Crystal & Space group & Theory & Result & experiment \\
\hline
SnV$_4$O$_{12}$ & C2 & DFT (r2SCAN) & refractive index n for polarisation along θ = 73° from z, φ = 0° from x 1.848; refractive index for polarisation parallel to the b-axis 1.904; refractive index n for polarisation along θ = 17° from z, φ = 180° from x 2.074 & - \\
cinnabar (HgS) & P3221 & DFT (r2SCAN) & refractive index for light polarized perpendicular to the c axis 2.659; refractive index for light polarized along the c axis 2.965 & refractive index = 2.905 (at 598.5 nm, in the basal plane), refractive index = 2.85 (trigonal (32), at 10600 nm, along c, 293 K) \\
MgBeSi2As4 & I-4 & DFT (r2SCAN) & refractive index for light polarized perpendicular to the c axis 3.043; refractive index for light polarized along the c axis 3.111 & - \\
InPSe3S & P1, no. 1 & r2SCAN and r2SCAN+rVV10 & refractive index n for polarisation along θ = 65° from z, φ = −86° from x 2.455; refractive index n for polarisation along θ = 87° from z, φ = −177° from x 2.505; refractive index n for polarisation along θ = 25° from z, φ = 87° from x 2.578 & - \\
AuInTe$_2$ & I-42m & r2SCAN and r2SCAN+rVV10 & refractive index for light polarized perpendicular to the c axis 2.995; refractive index for light polarized along the c axis 2.799 & AuInTe2 (amorphous): refractive index = 3.8 (film, at 650 nm); AuInTe2 (chalcopyrite, I-42d): refractive index = 3.3 (film, at 650 nm) \\
Lu(CH3ON)2(HCO2)3 & C2 & DFT (r2SCAN) & refractive index n for polarisation along θ = 71° from z, φ = 180° from x 1.581; refractive index for polarisation parallel to the b-axis 1.620; refractive index n for polarisation along θ = 19° from z, φ = 0° from x 1.627 & - \\
Ca3Ga2Ge4O14 & C2 & DFT (r2SCAN) & refractive index n for polarisation along θ = 88° from z, φ = 180° from x 1.812; refractive index for polarisation parallel to the b-axis 1.814; refractive index n for polarisation along θ = 2° from z, φ = 0° from x 1.841 & Ca3Ga2Ge4O14 (P321): refractive index = 1.8239 (at 589 nm, greatest principal value) \\
beta-Hg(IO$_3$)$_2$ & - & DFT (r2SCAN) & refractive index n for polarisation along θ = 54° from z, φ = 180° from x 2.070; refractive index n for polarisation along θ = 36° from z, φ = 0° from x 2.114; refractive index for polarisation parallel to the b-axis 2.174 & - \\
Al$_8$SiO$_{14}$ & Pmc2$_1$ & DFT (r2SCAN) & n (E ∥ a) 1.641; refractive index for polarisation parallel to the b-axis 1.615; refractive index for light polarized along the c axis 1.615 & - \\
Mg2HgCdSe4 & I-42m & DFT (r2SCAN) & refractive index for light polarized perpendicular to the c axis 2.431; refractive index for light polarized along the c axis 2.392 & - \\
orthorhombic CaBi$_2$Ta$_2$O$_9$ & - & DFT (r2SCAN) & n (E ∥ a) 2.269; refractive index for polarisation parallel to the b-axis 2.293; refractive index for light polarized along the c axis 2.275 & - \\
epsilon-InSe & P-6m2 & r2SCAN and r2SCAN+rVV10 & refractive index for light polarized perpendicular to the c axis 2.710; refractive index for light polarized along the c axis 2.645 & - \\